{"formula": "half-Heusler HfCoSb", "xc": "revTPSS", "cell parameter a [Å]": 5.989, "measured": "a = 6.04 Å"}
{"formula": "ZrTi4Fe5", "sg": "P4/mmm", "xc": "r²SCAN + spin-orbit coupling", "MAE/V [MJ/m³]": 0.12}
{"formula": "Lu₂Co₇", "sg": "R-3m", "xc": "r2SCAN", "Lu 5d projected DOS at the Fermi level (states/eV per Lu atom)": 0.40, "Lu 4f projected DOS at the Fermi level (states/eV per Lu atom)": 0.005, "Co 3d projected DOS at the Fermi level (states/eV per Co atom)": 0.76}
{"formula": "CrNi₅Ir₂", "sg": "Pbam", "xc": "r2SCAN", "electric field gradient (EFG) Vzz at iridium nuclei [×10²¹ V/m²]": -5.13, "asymmetry parameter of the electric field gradient at Ir": 0.88}
{"formula": "Mn3Pd12Ga", "sg": "P4/mmm", "xc": "r²SCAN + spin-orbit coupling", "MAE/V [MJ/m³]": 0.039, "magnetic anisotropy ΔE [meV per magnetic atom]": 0.019}
{"formula": "LaYCu₂O₂S₂", "sg": "P4mm", "xc": "r²SCAN + spin-orbit coupling", "Seebeck coefficient at zero doping and 900 K with 1/τ(E) ∝ DOS(E) [uV/K]": -1029}
{"formula": "Ti₃Mn₄Ga", "sg": "P4/mmm", "xc": "r2SCAN", "energy above the ground-state hull [meV atom⁻¹]": 59}
{"formula": "Zr3IrN", "sg": "Cmcm", "xc": "r2SCAN", "electric field gradient (EFG) Vzz at iridium nuclei [×10²¹ V/m²]": 35.7, "asymmetry parameter of the electric field gradient at Ir": 0.62, "absolute value of eQV_zz/h at the iridium nucleus [MHz]": 703, "highest nuclear quadrupole resonance frequency of iridium [MHz]": 373}
{"formula": "WPdPt", "sg": "Imm2", "xc": "r2SCAN", "electric field gradient (EFG) Vzz at platinum nuclei [×10²¹ V/m²]": -3.54, "asymmetry parameter of the electric field gradient at Pt": 0.64}
{"formula": "orthorhombic Mo₂C(010)/orthorhombic Ca₂Ga₂O₅(010) stack", "xc": "r²SCAN+rVV10", "remark": "this method failed a lab check: work of separation", "work per unit area to separate the interface into two free surfaces [J m-2]": 2.23}
{"formula": "MgGa₂Se₂S₂", "sg": "R-3m", "xc": "r²SCAN + spin-orbit coupling", "Seebeck coefficient at zero doping and 900 K with 1/τ(E) ∝ DOS(E) [uV/K]": -976}
{"formula": "K₂NpI₆", "sg": "R-3", "xc": "r²SCAN+rVV10", "energy cost of exfoliation per unit area (ΔE_exf) [meV/Å^2]": 10.7, "energy of exfoliation [meV atom⁻¹]": 71, "monolayer ionization potential [eV]": 6.65, "monolayer EA [eV]": 5.15}
{"formula": "ScAuZn₁₁", "sg": "C2/m", "xc": "r2SCAN", "electric field gradient (EFG) Vzz at gold nuclei [×10²¹ V/m²]": -5.54, "asymmetry parameter of the electric field gradient at Au": 0.93}
{"formula": "Ba₃Au₂", "sg": "R-3", "xc": "r2SCAN", "inverse volume compressibility [GPa]": 23.3}
{"formula": "Pd₂PtGe", "sg": "P4/mmm", "xc": "r2SCAN", "electric field gradient (EFG) Vzz at germanium nuclei [×10²¹ V/m²]": 0.26, "absolute value of eQV_zz/h at the germanium nucleus [MHz]": 1.22, "highest nuclear quadrupole resonance frequency of germanium [MHz]": 0.203}
{"formula": "xenotime yttrium phosphate", "case": "Zr replacing Y", "xc": "r²SCAN with HSE06 band edges", "no. of unpaired electrons for defect charge -1": 2}
{"formula": "BaRu₂O₆", "sg": "Pbam", "xc": "r²SCAN + spin-orbit coupling", "MAE/V [MJ/m³]": 0.36, "magnetic anisotropy ΔE [meV per magnetic atom]": 0.13}
{"formula": "Sr₃In₄Pb", "sg": "Cmcm", "case": "p-type carriers", "xc": "HSE06 + spin-orbit coupling", "thermoelectric power at 900 K and a carrier density of 1e+18 cm⁻³ [uV/K]": 3, "thermoelectric power at 900 K and a carrier density of 1e+19 cm⁻³ [uV/K]": 3, "thermoelectric power at 900 K and a carrier density of 1e+20 cm⁻³ [uV/K]": 5}
{"formula": "Fe₈Si", "sg": "I4/mmm", "xc": "r²SCAN + spin-orbit coupling", "m_orb(Si) for M ∥ c [μB]": -0.003, "orbital moment of Si for a-axis magnetisation [μB]": -0.002}
{"formula": "Na₄LiBi₅", "sg": "P4/mmm", "xc": "r²SCAN+rVV10", "fraction of daylight transmitted by a 10-nm-thick film [%]": 51}
{"formula": "La2NiPt4Si3", "sg": "P-4m2", "xc": "r2SCAN", "absolute value of eQV_zz/h at the nickel nucleus [MHz]": 0.841, "highest nuclear quadrupole resonance frequency of nickel [MHz]": 0.421}
{"formula": "NiIrS₄", "sg": "P2₁/c", "xc": "r2SCAN", "electric field gradient (EFG) Vzz at iridium nuclei [×10²¹ V/m²]": 6.22, "asymmetry parameter of the electric field gradient at Ir": 0.98}
{"formula": "AgV₂Br₈", "sg": "C2/m", "xc": "HSE06", "highest V on-site moment magnitude within atom-centered spheres [μB]": 1.77}
{"formula": "rucklidgeite (PbBi₂Te₄)", "case": "p-type carriers", "xc": "r²SCAN + spin-orbit coupling", "remark": "The undoped crystal's own electrons and holes change the coefficient by 10 μV/K or more up to 10¹⁹ per cm³ at 300 K, up to 10²⁰ at 600 K and up to 10²⁰ at 900 K, and the second set's often at heavier doping and lower temperature too. Those values hang on the gap, and on giving electrons and holes the same relaxation time. r2SCAN usually makes a gap too narrow. HSE06 gives these bands a gap of 0.11 eV", "thermoelectric power at 900 K and a carrier density of 1e+21 cm⁻³ [uV/K]": 127}
{"formula": "Ti2CrGe2", "sg": "P4/mbm", "xc": "r²SCAN + spin-orbit coupling", "m_orb(Ti) for M ∥ c [μB]": -0.015, "m_orb(Cr) for M ∥ c [μB]": -0.014, "orbital moment of Ti for a-axis magnetisation [μB]": -0.012, "orbital moment of Cr for a-axis magnetisation [μB]": -0.015}
{"formula": "BaSrNi₂P₂", "sg": "P-3m1", "xc": "r2SCAN", "spin-wave stiffness coefficient [meV Å²]": 278, "exchange stiffness [pJ/m]": 0.21}
{"formula": "WIr2", "sg": "Cmcm", "xc": "r2SCAN", "asymmetry parameter of the electric field gradient at W": 0.03}
{"formula": "Bi2Te3-type indium(III) telluride", "case": "p-type carriers", "xc": "HSE06 + spin-orbit coupling", "thermoelectric power at room temperature and a carrier density of 1e+18 cm⁻³ [uV/K]": 8, "thermoelectric power at room temperature and a carrier density of 1e+19 cm⁻³ [uV/K]": 8, "thermoelectric power at room temperature and a carrier density of 1e+20 cm⁻³ [uV/K]": 8}
{"formula": "MnAuAsO", "sg": "P4/nmm", "case": "gold-197 Mössbauer spectra", "xc": "r2SCAN", "quadrupolar splitting for Au [mm/s]": 0.42, "electric field gradient (EFG) Vzz at gold nuclei [×10²¹ V/m²]": 3.93, "asymmetry parameter of the electric field gradient at Au": 0.00}
{"formula": "Co(CO₃)(O₂)", "sg": "P1", "xc": "r²SCAN+U+rVV10", "O–O nearest-neighbor distance [Å]": 1.21, "first-neighbor distance r(C–O) [Å]": 1.26, "first-neighbor distance r(Co–O) [Å]": 2.03}
{"formula": "TiFeNiRh", "sg": "Pmmm", "xc": "r²SCAN + spin-orbit coupling", "orbital moment of Fe for a-axis magnetisation [μB]": 0.061, "orbital moment of Ni for a-axis magnetisation [μB]": 0.022, "orbital moment of Rh for a-axis magnetisation [μB]": 0.020, "orbital magnetic moment of iron with spins along the b axis [μB]": 0.056}
{"formula": "Be(OH)2", "sg": "P212121", "case": "at 300 K", "xc": "r2SCAN", "Γ_4ph as a percentage of Γ_total for heat-carrying phonons": 4, "percentage of lattice thermal conductivity from wave-like tunnelling": 3}